Simulation summary

We ran PBE on Sc2GeSiO7 (Cm) ((010) in-plane biaxial strain of +0.8%) and found that its atomic volume is 12.4 Å³/atom.
We ran PBEsol on LaRh2InBi (I4mm) and found that its atomic volume is 22.4 Å³/atom.
When CuIr3Ni2 (P3m1) is calculated with r2SCAN, the atomic volume is 12.9 Å³/atom.
We ran PBEsol on Fe2PtNi (Cmmm) and found that its atomic volume is 12.2 Å³/atom.
We ran MACE-MPA-0+D3(BJ) (machine-learned potential) on FeOCl-type zirconium nitride chloride and found that its atomic volume is 20.2 Å³/atom. Experiment gives ZrNCl (R-3m) a volume of 17.29 Å³/atom (diffraction).
We ran PET-MAD-S 1.6 (machine-learned potential) on TiWC (P3m1) (at 10 GPa) and found that its atomic volume is 12.0 Å³/atom.
We ran MEAM (force field) on NiMn (P4/mmm) (+1.5% uniaxial strain along [001]) and found that its atomic volume is 11.7 Å³/atom. Measurements on unstrained NiMn (P4/mmm) find a volume of 11.89 Å³/atom (diffraction).
When orthorhombic Ba2SiO4 (Pnma) (at 3 GPa) is calculated with r2SCAN+D3(BJ), the atomic volume is 15.3 Å³/atom. Experiment gives Ba2SiO4 (Pnma) at ambient pressure a volume of 15.84 Å³/atom (diffraction).
We ran LAK on Hf2ZrTiN4 (P2/m) and found that its atomic volume is 11.5 Å³/atom.
We ran AM05 on fcc copper and found that its atomic volume is 11.3 Å³/atom. In experiments on it, the volume is 11.81 Å³/atom (diffraction).
When PtCoNiSi6 (I4mm) is calculated with PBE, the atomic volume is 14.1 Å³/atom.
We ran PBEsol on Si3Ge2Sn (P3m1) ((10-10) in-plane biaxial strain of -1.2%) and found that its atomic volume is 22.7 Å³/atom.
We ran PET-OMAD-S (machine-learned potential) on GeSn4C (P3m1) and found that its atomic volume is 25.7 Å³/atom.
We ran LDA on ordered InSb0.25As0.75 (Cmmm) and found that its atomic volume is 23.4 Å³/atom.
When Au3VO4 (C2/c) is calculated with PBE+U, the atomic volume is 18.9 Å³/atom.
When beta-lead dioxide (P42/mnm) is calculated with PET-OMat-S (machine-learned potential), the atomic volume is 14.8 Å³/atom. As measured, it has a volume of 13.87 Å³/atom (diffraction).